According to r2SCAN meta-GGA, Rb2SBr4I2 (space group C2/m, #12) (remark: doubtful) has a mean electron mass of 0.31 m_e.
According to RS-DDH, ordered CsCl0.2I0.8 (space group Immm, #71) has a calculated smallest direct gap of 6.436 eV.
According to optB88-vdW, La2Fe2MnRhSi4 (space group C222, #21) has a net moment of 0.05 μB/atom.
According to optB88-vdW, Mg2Ta2Ti (space group I4/mmm, #139) (remark: doubtful: it includes the strain energy of another functional's geometry) has an energy of formation of 0.15 eV/atom.
According to r2SCAN+rVV10, 1T-VS2 (space group P-3m1) has a lattice constant a of 3.256 Å, a lattice constant c of 5.749 Å, a density of 3.621 g/cm³, a mean distance to the nearest neighbour of 2.357 Å and a mean distance from V to its 6 nearest neighbours of 2.357 Å. When it is measured, a = 3.23 Å.
According to DFT (PBEsol), CuY3N (space group Pm-3m, #221) has a density of 5.556 g/cm³, a mean distance to the nearest neighbour of 2.537 Å, a lattice constant a of 4.686 Å and a mean distance from the Cu site to its 12 nearest neighbours of 3.314 Å.
According to r2SCAN meta-GGA, NbMoCN (space group R3m, #160) (at 2.5 GPa) has a lattice constant a of 3.123 Å, a lattice constant c of 15.24 Å, a density of 8.317 g/cm³, a mean distance to the nearest neighbour of 2.136 Å, a shortest distance from C to its first shell of neighbours of 2.076 Å and a longest distance from C to its first shell of neighbours of 2.185 Å.
According to r2SCAN meta-GGA, Nb2VCu2 (space group Fmmm, #69) has a density of states within about 0.4 eV of the Fermi level of 0.635 states/eV per atom.